{"formula": "Cd1 S4 Se4 Zn7", "sg": "P3m1, no. 156", "xc": "Stillinger-Weber (force field)", "volume [Å³/atom]": 21.9}
{"formula": "Ca1 Cd2 La1", "sg": "Fm3̄m, no. 225", "xc": "DFT-r2SCAN", "volume [Å³/atom]": 29.1}
{"formula": "Sr2PbO4-type Cd₂SnO₄", "experiment": "volume 12.51 Å³/atom (diffraction)", "xc": "OFR2", "volume [Å³/atom]": 12.7}
{"formula": "A15 Zr₃Hg", "experiment": "volume 21.48 Å³/atom (diffraction)", "xc": "DFT (LDA)", "volume [Å³/atom]": 20.4}